Calculated properties

Q: What does GGA-PBE give for IrCoGeSi in P21 (remark: doubtful)?
A: The density of states within about 0.2 eV of the Fermi level is 0.258 states/eV per atom.

Q: What does GGA-PBE give for AlGaPSb in P3m1, no. 156?
A: The bulk modulus is 56 GPa.

Task: estimate the vdW-DF-cx result for the (10-10) surface of CoAu3Cu2Sn6 in P-3m1 (10.8 Å film) (remark: doubtful: it includes the strain energy of another functional's geometry).
Answer: surface energy 1.1 J/m2

Task: estimate the LDA result for ordered AlP0.25As0.75 in Cm, no. 8 (remark: doubtful).
Answer: mean electron effective mass 0.36 m_e

Q: What does r²SCAN give for V_Ag× in CdAg3 in P63/mmc, no. 194 (24-site supercell, μ_Ag at the Ag-rich limit)?
A: The formation energy is 0.6 eV.

Task: estimate the LDA result for Pb substituting for Bi (site 1 of 3) in Bi3SbSe3Te3 in P1 (1 in 9) (remark: doubtful: it includes the strain energy of another functional's geometry).
Answer: substitution energy 0.0 eV

Q: What does GGA-PBE give for Co2PdPt(110) surface in Pmmm, no. 47 (8.7 Å slab)?
A: The net magnetic moment is 1.2 μB/atom.

Task: estimate the vdW-DF2 result for V_Hf× (site 2 of 2) in TiZrHf2S8 in P2/m, no. 10 (24 atoms per supercell) (remark: doubtful: the moment doesn't fit the electron count, so bands are partly filled on this k-mesh).
Answer: net spin moment of the cell 2.516 μB and largest spin moment on one atom 0.389 μB

Task: estimate the GGA-PBEsol result for the (010) surface of orthorhombic PtSi in Pnma (9.1 Å film).
Answer: surface energy 1.8 J/m2

Q: What does PBE+D3(BJ) give for a sheet of ZrTiSe4 in P2/m (3 layers)?
A: The mean distance to the nearest neighbour is 2.586 Å, the height between the outermost atoms is 15.15 Å and the mean spacing of the layers is 5.970 Å.

Task: estimate the LDA result for Mg_Ag (site 3 of 8) in Sn3Ag12Sb in Pmm2, no. 25 (x_Mg = 4.17%).
Answer: density of states within about 0.4 eV of the Fermi level 0.245 states/eV per atom

Q: What does GGA-PBE give for ordered PtGe0.5Si0.5 in Pmn21, no. 31?
A: The density of states within about 0.4 eV of the Fermi level is 0.252 states/eV per atom.

Q: What does LAK give for V_P× in SnP3 in R-3m, no. 166 (32-site supercell, μ_Sn at the Sn-rich limit) (remark: doubtful: it includes the strain energy of another functional's geometry)?
A: The formation energy is 0.8 eV.

Q: What does PET-OMat-S (machine-learned potential) give for GaIn5N6 in P-4m2, no. 115?
A: The volume is 15 Å³/atom.

Task: estimate the GGA-PBEsol result for orthorhombic NiTiSi(010) surface in Pnma, no. 62 (3.6 Å slab).
Answer: density of states within about 0.2 eV of the Fermi level 0.891 states/eV per atom

Q: What does PET-OMat-S (machine-learned potential) give for GaAu in Pnma, no. 62 (remark: doubtful: it relaxed to a cell whose proportions differ from the given one's by over 8%)?
A: The volume is 18 Å³/atom.
Experiment gives GaAu (Pnma) a volume of 17.14 Å³/atom (diffraction).

Q: What does r2SCAN+rVV10 give for Sb_Te in Cd3SSeTe in P3m1, no. 156 (ε_biaxial = -1.5%, strain plane (0001) in the ordered-cell basis, doping level 1/4) (remark: doubtful: the moment doesn't fit the electron count, so bands are partly filled on this k-mesh)?
A: The calculated gap between filled and empty levels is 0.000 eV.

Task: estimate the SCAN result for zinc-blende Si0.5Ge0.5(110) surface (H-passivated thin film, t = 11.9 Å).
Answer: ionization energy 4.7 eV

Task: estimate the GGA-PBE result for GeSiN2O in Cc, no. 9.
Answer: volume 13 Å³/atom

Q: What does GGA-PBEsol give for the (001) surface of fcc Fe in Fm-3m (7.0 Å film) (remark: not the ground state)?
A: The net magnetic moment is 2.6 μB/atom.

Task: estimate the BLYP result for SnMnCa in P4/nmm, no. 129 (remark: not the ground state).
Answer: net magnetic moment 1.2 μB/atom

Task: estimate the GGA-PBE result for Ba_Na in NaH in I4/mmm, no. 139 (+1% biaxial strain in the (001) plane, 1/16 doping).
Answer: lattice constant a 3.455 Å, lattice constant c 4.983 Å, mean distance from the doped site to its 6 nearest neighbours 2.625 Å and change in volume per atom 4.056 %

Task: estimate the MACE-MPA-0 (machine-learned potential) result for a neutral Cd vacancy (site 2 of 3) in Cd3Al2SnO8 in Cm (28-atom cell, from the pure elements).
Answer: formation energy 4.5 eV

Q: What does RPBE give for Ni3Fe4(110) surface in C2/m, no. 12 (7.9 Å slab) (remark: doubtful: it includes the strain energy of another functional's geometry)?
A: The surface energy is 2.3 J/m2.